Computed values

Calculations on Ac₂Ti₃O₉ in Cmmm, orthorhombic with r2SCAN (remark: the crystal is unstable) yield a driving force (−ΔE) for reaction with solid Si of 1.26 eV per Si atom. Calculations on NaCuO₂ in C2/m, monoclinic with HSE06 yield a theoretical min. direct gap of 2.91 eV. Measurements on BaZnPb (P63/mmc) find a volume of 32.34 Å³/atom (diffraction). With PBE, we obtain for BaZnPb in P6₃/mmc, hexagonal a volume per atom of 34 Å^3/atom. With r2SCAN, we obtain for VW₂P in I4̄2m, tetragonal a volume per atom of 14 Å^3/atom. With r2SCAN, we obtain for La₄NiSnSb₃ in Immm, orthorhombic a volume per atom of 32 Å^3/atom. With PBE, we obtain for Rb2MnF6 in P63mc a formation energy from the elements of -2.7 eV atom⁻¹. Calculations on RbTlBr₃ in C2/m, monoclinic with HSE06 yield a theoretical min. direct gap of 2.41 eV. Calculations on U2Ta in P6/mmm with r2SCAN yield a volume per atom of 19 Å^3/atom. Calculations on KCo₂F₆ in P312, trigonal with r2SCAN+U yield a theoretical bandgap energy of 0.9 eV. With PBE, we obtain for PrRe₄Si₂ in Pnnm, orthorhombic a formation energy from the elements of -0.4 eV atom⁻¹. As measured, Gd2O2Se (P-3m1) has a band gap of 3.6 eV (powder). Calculations on Gd2O2Se in P-3m1 with r2SCAN yield a theoretical bandgap energy of 2.5 eV. With PBE, we obtain for Zr₂FeCo₃ in P6₃/mmc, hexagonal a volume per atom of 14 Å^3/atom. Calculations on GdCr2B6 in Immm with r2SCAN yield a total magnetic moment per atom of 0.7 Bohr magnetons per atom. Calculations on ThTa2N4 in Cmcm with r2SCAN yield a total magnetic moment per atom of 0.0 Bohr magnetons per atom. Calculations on V₂O₃(OH) in P2₁/m, monoclinic with r2SCAN+U yield a total magnetic moment per atom of 0.4 Bohr magnetons per atom. Calculations on Mn2TlAsTe in I4mm (double counting: following, kelvin: 600) with PBEsol+DMFT at 600 K, paramagnetic yield a theoretical paramagnetic-phase band gap from dynamical mean-field theory of 0.8 eV, a largest long-time local moment (z component, paramagnetic DMFT) of 4.6 μB and a largest single-axis instantaneous local moment from dynamical mean-field theory of 4.65 μB. Calculations on LuAlO₃ in C2/c, monoclinic with HSE06 yield a formation energy from the elements of -3.4 eV atom⁻¹. With r2SCAN, we obtain for NaCuS2 in P4/nmm a crystal density of 3.18 g/cm^3, an energy relative to the most stable decomposition products of 128 meV/atom and an E_coh of 3.26 eV atom⁻¹. With r2SCAN, we obtain for LuNi₂Si in P6₃/mmc, hexagonal a crystal density of 9.02 g/cm^3, an energy relative to the most stable decomposition products of 21 meV/atom, an E_coh of 5.30 eV atom⁻¹ and a D(E_F) of 0.51 per eV per atom. Calculations on LaBN2 in R-3c with DD-RSH-CAM with spin-orbit coupling yield an offset of the lowest direct gap above the band gap calculated with DD-RSH-CAM of 0.00 eV. Calculations on Y₂Hf₄O₁₁ in Cm, monoclinic with PBE yield a total magnetic moment per atom of 0.0 Bohr magnetons per atom. With r2SCAN+rVV10, we obtain for Ra₃BiO₃Br₃ in R3m, rhombohedral a total magnetic moment per atom of 0.0 Bohr magnetons per atom. Calculations on perovskite MnVO₃ with the learned potential PET-OMATPES yield a MLIP energy of the lowest competing structure found relative to the crystal (both relaxed with the same MLIP) of 1 meV/atom. With r2SCAN, we obtain for MnSb₂Se₄ in C2/m, monoclinic a maximum atomic magnetic moment μ_max of 4.39 μB, a net magnetization of 0.00 T and an energy of the lowest non-ferromagnetic order relative to the ferromagnetic state of -11 meV per magnetic atom. Calculations on Cs₂CuSbBr₆ in Amm2, orthorhombic with HSEsol yield a formation energy from the elements of -1.1 eV atom⁻¹. Calculations on Sr6Mn3O10 in Immm with r2SCAN+U yield a crystal density of 5.14 g/cm^3 and a D(E_F) of 0.05 per eV per atom. With r2SCAN, we obtain for ScPd2Si2 in I4/mmm a shear elastic modulus of 46.2 GPa and a modulus of elasticity of 125 GPa. With r2SCAN, we obtain for Ra₂TiO₃(TeO₃) in R3m, rhombohedral a formation energy from the elements of -2.6 eV atom⁻¹. Calculations on ThMn₂Ni₂Cu in P6/mmm, hexagonal with PBE yield a maximum atomic magnetic moment μ_max of 2.93 μB, a net magnetization of 0.87 T, an abs((N_↑ − N_↓)/(N_↑ + N_↓)) at E_F of 39 % and an energy of the lowest non-ferromagnetic order relative to the ferromagnetic state of 101 meV per magnetic atom. Calculations on Ca₄Co₃O₉ in P1, triclinic with r2SCAN+U yield a theoretical bandgap energy of 1.0 eV. With r2SCAN, we obtain for the (10-13) surface of ZrNiP in P63/mmc (no spin) an E_surf of 2.1 J m-2. As measured, MoO3 (Pnma) has a density of 4.69 g/cm³ (298 K). As measured, MoO3 (orthorhombic alpha-MoO3, Pnma) has a smallest direct gap of 3.2 eV (nanostructure, diffuse reflectance spectroscopy). With HSE06, we obtain for MoO₃ in P6₃, hexagonal a theoretical min. direct gap of 4.07 eV and a crystal density of 4.86 g/cm^3.